DFT results

Q: What does r²SCAN+rVV10 give for KW3Si6 (C2/m)?
A: The mean atomic volume is 18.9 Å³ per atom.

Task: estimate the DFT-r2SCAN result for Mn5Ru6Sb5 (I-4).
Answer: magnetic moment per atom 0.00 μB per atom

Task: estimate the DFT-r2SCAN result for Na2BiSbO6 (1 1 2) (Pnn2) (remark: may be polar).
Answer: specific surface energy 0.97 J/m²

Task: estimate the r²SCAN+rVV10 result for the (111) surface of CsTcO4 (Pbcn).
Answer: specific surface energy 0.14 J/m²

Task: estimate the DFT-r2SCAN result for MgAlBO4 (Pc).
Answer: magnetic moment per atom 0.00 μB per atom

Q: What does DFT-r2SCAN give for SrNdGaO4 (P21/c)?
A: The crystal density is 6.08 g/cc and the formation energy with respect to competing phases is 3 meV per atom.

Task: estimate the DFT-r2SCAN result for strontium manganate(VI) (P21/c).
Answer: crystal density 4.02 g/cc, formation energy with respect to competing phases 21 meV per atom and cohesion energy 4.91 eV/atom

When BaZrN2 (P4/nmm) is measured, the smallest direct gap is 1.99 eV (298 K, diffuse reflectance) and the band gap is 1.97 eV (polycrystal, optical absorption edge).
Q: What does DFT-HSE06 give for BaZrN2 (P4/nmm)?
A: The computed minimum direct band gap is 2.05 eV and the computed energy gap including spin-orbit interaction is 1.99 eV.

Task: estimate the DFT-r2SCAN result for Sr4Zr4O11 (Pm).
Answer: formation enthalpy -3.41 eV/atom

Q: What does r²SCAN, initial state alone give for InAlP2 (Cm) (element: P)?
A: The mean P 2p3/2 core-electron binding energy (CEBE) neglecting final-state effects is 127.01 eV and the initial-state ΔEB of P 2p3/2 (max − min over sites) is 0.11 eV.

Q: What does DFT-r2SCAN give for BaAl2C2 (I4/mmm)?
A: The mean atomic volume is 15.6 Å³ per atom.

In the lab, LiBeN (P21/c) shows a volume of 8.58 Å³/atom (diffraction).
Q: What does DFT-r2SCAN give for LiBeN (Cmce)?
A: The mean atomic volume is 8.7 Å³ per atom.

Task: estimate the DFT-r2SCAN result for the (112) surface of LaNiGe (I41md).
Answer: r2SCAN energy change on adsorption of CH4 without dissociation -0.18 eV

Task: estimate the DFT-r2SCAN result for La3O4(NO3) (P-1).
Answer: formation enthalpy -2.67 eV/atom

Q: What does DFT-HSE06 give for PdPtSe2 (P21/c)?
A: The computed minimum direct band gap is 1.18 eV.

Task: estimate the r²SCAN+U result for Cs4CoFe4AlGe6O24 (P-1) (remark: the magnetic order is undecided).
Answer: magnetic moment per atom 0.15 μB per atom

Q: What does DFT-r2SCAN give for La2MgHfO6 (1 1 -1) (P21/c)?
A: The specific surface energy is 1.38 J/m².

Task: estimate the DFT-r2SCAN result for Ca3MgS4 (R-3m).
Answer: mean atomic volume 21.6 Å³ per atom

Task: estimate the r²SCAN+rVV10 result for Cu2BeSiSe4 (I-42m).
Answer: mean atomic volume 19.5 Å³ per atom

Task: estimate the G0W0@r²SCAN, with the vacuum from r²SCAN result for La3AlO6 (1 1 0) (Cmc21).
Answer: G0W0 ionization potential of the most stable surface 6.09 eV and G0W0 electron affinity of the most stable surface -0.77 eV

Q: What does the study of a defect (r²SCAN+rVV10, against HSE06's band edges) give for interstitial hydrogen in wurtzite boron monophosphide?
A: The defect formation energy for a midgap Fermi level, minimized over the allowed atomic chemical potentials is 3.36 eV.

Q: What does DFT-r2SCAN give for AgAl6O9 (P2/m)?
A: The crystal density is 3.99 g/cc, the formation energy with respect to competing phases is 116 meV per atom, the cohesion energy is 6.11 eV/atom and the density of states at the Fermi level is 0.02 per eV per atom.

Q: What does DFT-r2SCAN give for the (10-10) surface of K3Ca12Bi4Se3Br9 (R32)?
A: The specific surface energy is 0.52 J/m².

Q: What does r²SCAN+rVV10 give for Mo17TcS36 (Amm2)?
A: The crystal density is 4.91 g/cc, the formation energy with respect to competing phases is 16 meV per atom and the cohesion energy is 5.03 eV/atom.